Computed values

Ca3Ni4Mn(SO4)8 (space group C2/m, monoclinic) by r2SCAN+U (remark: the magnetic order is undecided) => largest atomic moment 4.35 μB, magnetisation 0.02 T, lead of parallel spins over the best other order -3 meV per magnetic atom
YNbGe (yttrium niobium germanide) (space group P4/nmm, tetragonal) by DFT-r2SCAN => largest atomic moment 0.23 μB, magnetisation 0.13 T, size of the spin polarisation at Fermi level 42 %, lead of parallel spins over the best other order 7 meV per magnetic atom
CrW7S16 (space group P-6m2) by HSE06+D3 => largest atomic moment 1.52 μB, magnetisation 0.00 T
hexagonal BaFeO3 by r2SCAN+rVV10 (remark: the magnetic order is undecided) => largest atomic moment 3.63 μB, magnetisation 0.63 T, size of the spin polarisation at Fermi level 100 %, lead of parallel spins over the best other order 4 meV per magnetic atom; vs expt.: BaFeO3 (cubic perovskite, Pm-3m): saturation moment per atom = 0.7 μB (powder, in a saturating field, magnetisation)